First-principles data

C3GaNSi3 [Pm] | r2SCAN | ΔHf: -0.4 eV per atom
Br4Mn3Pb2Se3 [C2/m] | r²SCAN+U+rVV10 | mass density: 6.07 g/cm³ | decomposition energy ΔEd (compound minus competing phases): 21 meV atom⁻¹
BaPo [P63/mmc], temperature: 900, bands: hse06, carriers: electrons, doping: 19 | derived from AMSET without the carriers' screening of phonons (r²SCAN's bands fitted to HSE06's, with spin-orbit coupling), and from the phonons' Boltzmann equation (r²SCAN+rVV10) | figure of merit zT at 900 K and optimal electron doping, with κl scaled from its 300 K value: 0.83
Ba3NiO4 (barium nickel oxide) [Pmmm] | r²SCAN+U | B0: 92 GPa
FNO2 (310) [C2/c] | r²SCAN+rVV10 | surface formation energy: 0.1 J/m2
Ba3Ti3O6(BO3)2 [P31m] | HSE06 | calculated Eg (direct): 4.58 eV | calculated band gap with SOC: 4.14 eV
Ba2AgScO4 (barium silver scandium oxide) [P4/mmm] | full matrix elements in PBEsol, on HSE06's bands | mobility of electrons from a full-matrix-element calculation: 10 cm²/Vs
GeOSr3 [Pnma] | r²SCAN+rVV10 | mass density: 4.59 g/cm³ | decomposition energy ΔEd (compound minus competing phases): -22 meV atom⁻¹ | cohesive energy: 4.19 eV per atom
AlCuHgTe4Zn [I-4] | r²SCAN+rVV10 | average volume per atom: 29 A^3/atom
Mg5PdSi (magnesium palladium silicide) [P4/mmm] | r2SCAN | calculated Eg: 0.0 eV
TiNbO3N [P21] | DD-RSH-CAM with spin-orbit coupling | calculated Eg^dir − Eg (DD-RSH-CAM): 0.15 eV
pseudowollastonite-type GeO3Sr [C2/c] | r2SCAN | average volume per atom: 16 A^3/atom [measured: volume = 15.91 Å³/atom (293 K, diffraction)]
CuWMoO7 [P-1] | derived from Berry phases for the Born charges (r²SCAN) | largest principal component of the Born dynamical charge on molybdenum: 9.12 e
MgTi3N4 (magnesium titanium nitride) [Pm-3m], wavelength: 633, thickness: 10 | PBEsol | CIE a*: -4 | CIE b*: -14 | chroma in the L*a*b* color space: 15 | solar absorptance of a flat surface: 49 % | visible light transmittance of a film 10 nm thick: 59 % | energy width of the hyperbolic regime: 0.00 eV
Cl2Li2Se2Sn [P-3m1] | r2SCAN | ΔHf: -1.3 eV per atom
Cu2AuTaTe4 (copper gold tantalum telluride) [P-42m] | r2SCAN | calculated Eg: 1.1 eV